Simulation summary

| Compound | Symmetry | System | Functional | Remark | Result | measured |
|---|---|---|---|---|---|---|
| Cu2O | Pn-3m, #224 | under biaxial strain of -1.5% in the (001) plane, other dimensions fixed | rev-vdW-DF2 | - | hole mass (harmonic mean over directions) 0.370 m_e; energy relative to the unstrained cell 4.621 meV/atom; mean in-plane stress, positive in tension -3.833 GPa | unstrained Cu2O (Pn-3m): hole mass 0.7 m_e |
| ZnSO4 | I-4, #82 | - | DFT (PBEsol) | - | volume 15 Å³/atom | ZnSO4 (Pnma): volume 11.48 Å³/atom (diffraction) |
| Mg2BaSb2 | P-3m1, #164 | ε_biax = -1.6% in the (0001) plane | DFT (PBEsol) | - | strain normal to the (0001) plane 1.075 % | - |
| Ba2InNbO6 | Fm-3m | - | DFT (r2SCAN) | - | volume 14 Å³/atom | - |
| Pt2Si3 | P-3m1, #164 | - | PET-OMAD-S (machine-learned potential) | - | volume 16 Å³/atom | - |
| ZrSb | Fm-3m, #225 | - | DFT (LDA) | without LO-TO splitting | top optical phonon 212 cm-1 | - |
| LiI | Fm-3m | at 1 GPa | GW (G₀W₀@PBE) | - | calculated smallest direct gap 6.117 eV | LiI (NaCl structure, Fm-3m) at ambient pressure: band gap 6.1 eV |
| TiTa3Al2C2 | P3m1 | - | DFT (PBEsol) | without LO-TO splitting | top optical phonon 687 cm-1 | - |
| rock salt TiC | - | strained +1.12% in shear between [110] and [001] | GFN1-xTB (tight binding) | - | lowest optical phonon at the zone centre (negative if imaginary) 376.6 cm⁻¹ | - |
| Nb3TaN4 | P-6m2 | - | AM05 | - | volume 10 Å³/atom | - |
| cristobalite-type BPO4 | - | ε_biax = +1% in the (110) plane | MACE-MPA-0 (machine-learned potential) | - | volume 11 Å³/atom | unstrained BPO4 (I-4): volume 10.38 Å³/atom (diffraction) |
| Mg2SrN2 | P-3m1, #164 | - | DFT (r2SCAN) | - | calculated smallest direct gap 2.422 eV | - |
| orthorhombic Ca2Si | - | - | PET-OMAD-S (machine-learned potential) | - | volume 27 Å³/atom | - |
| InCu2Hf | Fm-3m, #225 | - | MS2 | - | density of states within about 0.2 eV of the Fermi level 0.309 states/eV per atom; mean Fermi velocity 7.601 10⁵ m/s | - |
| B2 YZn | Pm-3m | - | PET-OMAD-S (machine-learned potential) | - | shear modulus (Hill average) 30.30 GPa; Young's modulus (Hill average) 77.68 GPa; elastic constant C11 83.12 GPa; elastic constant C12 47.38 GPa; elastic constant C44 43.16 GPa; Poisson's ratio (Hill average) 0.282 | C11 94 GPa, C12 46.5 GPa (single crystal, single-crystal measurement), C44 47.3 GPa (single crystal, single-crystal measurement) |
| LaNi2Ge2 | I4/mmm | - | DFT (PBE) | - | density of states within about 0.2 eV of the Fermi level 0.805 states/eV per atom | - |
| PtGe | P63/mmc, #194 | - | DFT (LDA) | - | volume 17 Å³/atom | PtGe (Pnma): volume 16.08 Å³/atom (diffraction) |
| SrSn2Sb2 | P-3m1 | - | PBE+D3(BJ) | - | density of states within about 0.2 eV of the Fermi level 0.543 states/eV per atom | - |
| rock-salt LaSe | Fm-3m | - | rev-vdW-DF2 | - | energy of formation -2.0 eV/atom | formation enthalpy -398.5 kJ/mol (298.15 K, derived from measured atomisation enthalpy, Knudsen effusion mass spectrometry) |
| rock salt SrSe | Fm-3m, #225 | -2.4% uniaxial strain parallel to [110] | PBEsol on HSE06 bands with spin–orbit coupling | - | electron mobility at 300 K (mean over directions) 56.08 cm²/(V s); electron mobility at 300 K (along the stress) 56.81 cm²/(V s); electron mobility at 300 K (across the stress, on average) 55.72 cm²/(V s) | - |
| 2H delafossite GaCuO2 | - | - | hybrid DFT (HSE06) | - | calculated band gap 2.5 eV | GaCuO2 (phase not stated): optical gap 3.6 eV (direct absorption edge, at F and L points) |
| Ga2Au | Fm-3m, #225 | P = 5 GPa | DFT (PBEsol) | - | lattice constant a 5.985 Å; density 10.43 g/cm³; mean distance to the nearest neighbour 2.591 Å; shortest distance from Au to its first shell of neighbours 2.591 Å; longest distance from Au to its first shell of neighbours 2.591 Å; change in volume -4.890 % | Ga2Au (Fm-3m) at ambient pressure: a = 6.076 Å |
| Sr2TeO | P4/mmm | - | DFT (PBE) | - | volume 30 Å³/atom | - |
| wurtzite BP | P63mc, #186 | P = 2 GPa | DFT (r2SCAN) | - | hole mass (harmonic mean over directions) 0.344 m_e | - |
| VTiC | R3m, #160 | - | DFT (PBEsol) | - | density of states within about 0.2 eV of the Fermi level 0.850 states/eV per atom; mean Fermi velocity 2.767 10⁵ m/s; shear modulus (Hill average) 46.13 GPa; Young's modulus (Hill average) 127.7 GPa; elastic constant C11 333.1 GPa; elastic constant C12 120.7 GPa | - |
| TiHf2CN2 | P3m1, #156 | - | DFT (PBEsol) | - | density of states within about 0.2 eV of the Fermi level 0.299 states/eV per atom; shear modulus (Hill average) 182.1 GPa; Young's modulus (Hill average) 444.5 GPa; elastic constant C11 496.6 GPa; elastic constant C12 131.6 GPa; elastic constant C13 162.8 GPa | - |
| D022 Al3Ti | I4/mmm, #139 | - | rev-vdW-DF2 | - | density of states within about 0.2 eV of the Fermi level 0.446 states/eV per atom; mean Fermi velocity 4.546 10⁵ m/s | - |
| sudburyite (PdSb) | - | - | DFT (LDA) | - | density of states within about 0.2 eV of the Fermi level 0.438 states/eV per atom; mean Fermi velocity 8.264 10⁵ m/s | - |
| Ge5Si | I-4m2 | - | DFT (PBEsol) | without LO-TO splitting | top optical phonon 390 cm-1 | - |
| antifluorite Rb2Se | Fm-3m | - | PET-OMAD-S (machine-learned potential) | - | volume 42 Å³/atom | volume 42.97 Å³/atom (diffraction) |
| ordered Mo0.125W0.875 | Im-3m, #229 | - | GFN1-xTB (tight binding) | - | volume 17 Å³/atom | - |
| Ca2MoWO8 | I-4 | - | DFT (PBEsol) | - | energy of formation -2.7 eV/atom | - |